Simulation summary

EAM (force field) predicts that MgTiPtPd (space group F-43m) (remark: without LO-TO splitting) has a top zone-centre optical mode of 327 1/cm. PET-OMat-S (machine-learned potential) predicts that tetragonal AgInMnZn (space group No. 99) (-1.5% uniaxial strain along [110]) (remark: doubtful: it relaxed to a cell whose proportions differ from the given one's by over 8%; without LO-TO splitting) has a top zone-centre optical mode of 203 1/cm. DFT-PBEsol predicts that rhombohedral GeIrSr2 (space group No. 160) (remark: without LO-TO splitting) has a top zone-centre optical mode of 227 1/cm. DFT (r2SCAN) predicts that tetragonal BaCdIn3 (space group No. 119) (remark: without LO-TO splitting) has a top zone-centre optical mode of 157 1/cm. r2SCAN+D3(BJ) predicts that skippenite (Bi2Se2Te) (space group R-3m) (remark: without LO-TO splitting) has a top zone-centre optical mode of 172 1/cm. As measured, it has a highest zone-centre phonon of 159 cm⁻¹ (rhombohedral tetradymite-type, 300 K, polarised micro-Raman). PET-OMAD-S (machine-learned potential) predicts that ScHfRhZn (space group P4mm) (remark: without LO-TO splitting) has a top zone-centre optical mode of 236 1/cm. DFT (r2SCAN) predicts that orthorhombic AlGaPSb (space group No. 26) (remark: without LO-TO splitting) has a top zone-centre optical mode of 431 1/cm. HSE06+D3 gives trigonal ordered GaTe0.5S0.5 (space group No. 164) (+4.5% shear strain between [1-100] and [0001]) (remark: without LO-TO splitting) a top zone-centre optical mode of 318 1/cm. SevenNet-l3i5 (machine-learned potential) gives trigonal BaLaSi2Zn2 (space group No. 164) (+1% biaxial strain in the (0001) plane) (remark: without LO-TO splitting) a top zone-centre optical mode of 233 1/cm. DFT (r2SCAN) gives Cu3N (space group Pm-3m) (remark: without LO-TO splitting) a top zone-centre optical mode of 668 1/cm. In experiments on Cu3N (cubic anti-ReO3, Pm-3m), the highest zone-centre phonon is 629.1 cm⁻¹ (film, FTIR reflectivity and transmissivity). DFT-PBEsol predicts that rhombohedral O2RbTl (space group No. 166) (remark: without LO-TO splitting) has a top zone-centre optical mode of 411 1/cm. hybrid DFT (HSE06) gives CdP2 (space group Pna21) (-1.2% biaxial strain in the (001) plane) (remark: without LO-TO splitting) a top zone-centre optical mode of 481 1/cm. As measured, unstrained CdP2 (P43212) has a highest zone-centre phonon of 465.7 cm⁻¹ (single crystal, infrared reflectance).